Computed values

La2Bi4O9 (space group C2)
functional: HSE06
electronic part of the relative permittivity (εel): 5.16
refractive index: 2.27
optical anisotropy Δn: 0.076
optical reflectivity at photon energies below Eg: 0.151
electronic polarizability αe: 35.1 Å³ per formula unit

BaFMnP (space group P4/nmm)
functional: HSE06
electronic part of the relative permittivity (εel): 5.86
refractive index: 2.42
optical anisotropy Δn: 0.529
optical reflectivity at photon energies below Eg: 0.173
electronic polarizability αe: 12.2 Å³ per formula unit

AlLaO3 (space group I4/mcm)
functional: r2SCAN
remark: has imaginary modes
electronic part of the relative permittivity (εel): 4.40
ionic permittivity: 22.7
refractive index: 2.10
optical anisotropy Δn: 0.021
optical reflectivity at photon energies below Eg: 0.126
electronic polarizability αe: 6.92 Å³ per formula unit
measured: AlLaO3 (R-3c): refractive index = 2 (at 1240 nm, spectroscopic ellipsometry); AlLaO3 (phase not stated): electronic permittivity = 4

CaGaLaO4 (space group Pnma)
functional: r2SCAN
electronic part of the relative permittivity (εel): 3.49
ionic permittivity: 8.52
refractive index: 1.87
optical anisotropy Δn: 0.020
optical reflectivity at photon energies below Eg: 0.091
electronic polarizability αe: 11.7 Å³ per formula unit

C8H7O9Tb (space group P-1)
functional: HSE06
electronic part of the relative permittivity (εel): 2.70
refractive index: 1.64
optical anisotropy Δn: 0.103
optical reflectivity at photon energies below Eg: 0.059
electronic polarizability αe: 19.9 Å³ per formula unit

CuPt-ordered AlAs2Ga
functional: r2SCAN
electronic part of the relative permittivity (εel): 9.80
ionic permittivity: 2.01
refractive index: 3.13
optical anisotropy Δn: 0.026
optical reflectivity at photon energies below Eg: 0.266
electronic polarizability αe: 16.3 Å³ per formula unit

CrFeO3 (space group R-3)
functional: r2SCAN+U and HSE06
electronic part of the relative permittivity (εel): 5.79
ionic permittivity: 9.66
refractive index: 2.41
optical anisotropy Δn: 0.056
optical reflectivity at photon energies below Eg: 0.170
electronic polarizability αe: 7.30 Å³ per formula unit

Mg4N4Ti (space group P-1)
functional: HSE06
electronic part of the relative permittivity (εel): 5.14
refractive index: 2.27
optical anisotropy Δn: 0.071
optical reflectivity at photon energies below Eg: 0.151
electronic polarizability αe: 14.8 Å³ per formula unit